{"compound": "AuGa", "space_group": "#62", "system": "substitutional Pt on the Au site, 25% Pt", "method": "DFT (PBE)", "density of states within about 0.4 eV of the Fermi level [states/eV per atom]": 0.260}
{"compound": "ScZnAlO4", "space_group": "#160", "method": "rigid-ion Morse (force field)", "remark": "without LO-TO splitting", "highest zone-center phonon [cm⁻¹]": 795}
{"compound": "ordered MgCdSn0.5Si0.5O4", "space_group": "#44", "method": "DFT (PBEsol)", "hole mass (harmonic mean over directions) [m_e]": 1.168, "energy of mixing from Mg4SnSiO8 and Cd4SnSiO8 in the F-43m structure [meV/atom]": 33.47}
{"compound": "WSSe", "space_group": "#160", "system": "sheet, 1 layer", "method": "PET-MAD-S 1.6+D3(BJ) (machine-learned potential)", "cleavage energy [J/m²]": 0.48}
{"compound": "Si2Sb3AsO14", "space_group": "#143", "method": "DFT (r2SCAN)", "electron effective mass [electron masses]": 0.48}
{"compound": "Cu2Sb-type MnAlGe", "space_group": "P4/nmm", "method": "rVV10", "remark": "doubtful: it includes the strain energy of another functional's geometry", "formation energy [eV per atom]": -0.14}
{"compound": "ordered Zr0.5Ti0.5O2", "space_group": "#51", "system": "(100) facet, 3.9 Å film", "method": "DFT (PBEsol)", "ionization energy [eV]": 7.13}
{"compound": "GeSi2N4", "space_group": "#11", "system": "substitutional O on the N site (site 2 of 4), 1 in 16", "method": "DFT (LDA)", "computed widest gap near the Fermi level [eV]": 3.268, "computed gap between filled and empty levels [eV]": 0.000}
{"compound": "ordered LiTa0.5Nb0.5O3", "space_group": "#38", "method": "MACE-MPA-0 (machine-learned potential)", "lowest optical phonon at the zone centre (negative if imaginary) [cm⁻¹]": 60.49}
{"compound": "orthorhombic SnSe", "space_group": "#62", "system": "sheet, 3 layers", "method": "SCAN", "computed smallest direct gap [eV]": 1.121, "measured": "bulk SnSe (orthorhombic (GeS-type, Pnma)): smallest direct gap 1.07 eV (single crystal, 20 K, photoreflectance)"}
{"compound": "ordered PbS0.75Te0.25", "space_group": "#12", "method": "DFT (PBE)", "formation energy [eV per atom]": -0.49}
{"compound": "NaCl-type BaO", "system": "(001) facet, 8.4 Å film", "method": "rev-vdW-DF2", "remark": "doubtful: it includes the strain energy of another functional's geometry", "surface energy [J/m²]": 0.51}